Computed values

formula  space group  case  theory  remark  result  experiment
SSeW  -  two-dimensional structure, +1% uniaxial strain in its plane, at right angles to a shortest lattice vector  PBE0@PBE  -  calculated energy band gap 2.86 eV  -
LiCaP  P-62m  -  rSCAN  -  average electron effective mass 0.38 mₑ  -
wurtzite GaAs  P63mc  -0.75% uniaxial strain along [0001]  MACE-MPA-0+D3(BJ) (machine-learned potential)  without LO-TO splitting  highest-frequency Γ mode without LO–TO splitting 257 cm-1  GaAs (P63mc): highest zone-centre phonon = 267 cm⁻¹ (nanostructure, Raman scattering at room temperature)
SnSi3O8  Cmmm  -  DFT (PBE)  -  orientationally averaged effective hole mass (harmonic average) 1.402 mₑ  -